Simulation summary

(010) Al4Mg surface (P-1, No. 2), t_film = 18.8 Å; DFT-PBEsol; calculated electronic band gap 0.00 eV
hexagonal MnSb; PW91; calculated electronic band gap 0.00 eV
(110) eta-AuSn4 surface (Ccce, No. 68), t_film = 8.6 Å; DFT-r2SCAN; E_vac − E_F 4.21 eV
Mg2ZnO3 (P2/m), neutral Zn-on-Mg antisite (site 3 of 3), 48-atom cell, from the pure elements; SevenNet-0 (machine-learned potential); defect formation energy 2.76 eV
Cd2HgS2Se (P3m1, No. 156); Stillinger-Weber (force field); volume per atom 25.9 Å^3/atom
Al4NiO8Pd (F-43m, No. 216); revPBE (remark: doubtful: it includes the strain energy of another functional's geometry); enthalpy of mixing ΔH_mix from the Fd-3m end members NiAl2O4 and PdAl2O4 6.560 meV/atom
SSb4Te5 (P1, No. 1), S_Te^{×} (site 4 of 5), 30-atom cell, μ_i = μ_i(pure element); PBE+D3(BJ); defect formation energy -0.21 eV
(110) N3NaSi2 surface (Cmc21, No. 36), t_film = 4.8 Å; HSE06@PBE; electron affinity 1.17 eV
(11-20) wurtzite GaP surface (P63mc, No. 186), t_film = 7.8 Å; DFT-PBE; IP 5.55 eV [experiment: GaP (F-43m): ionisation energy 5.83 eV (photothreshold)]
CsI3 (Pnma, No. 62); DFT-PBE; volume per atom 53.3 Å^3/atom [experiment: volume 47.45 Å³/atom (diffraction)]
CuPt-ordered AsIn2Sb; DFT-PBEsol; volume per atom 31.4 Å^3/atom
SrAlSi (P-6m2), Cd substituting for Al, 1 in 8; DFT-r2SCAN; ΔE_sub 0.12 eV
Pt3Si2 (Cmcm, No. 63); PET-OMat-S (machine-learned potential); formation enthalpy -0.67 eV per atom
Sn3Ge3N8 (Imm2), Bi substituting for Ge (4-fold site), 1 in 6; DFT-r2SCAN (remark: doubtful: it includes the strain energy of another functional's geometry); ΔE_sub 2.07 eV
Hf3ZrO8 (I-42m), neutral O vacancy (site 1 of 2), 24-atom cell, from the pure elements; DFT (LDA) (remark: doubtful: it includes the strain energy of another functional's geometry); defect formation energy 6.80 eV
(010) GeSiSn surface (Cm, No. 8), H-terminated 6.3 Å slab; DFT-PBE; IP 4.75 eV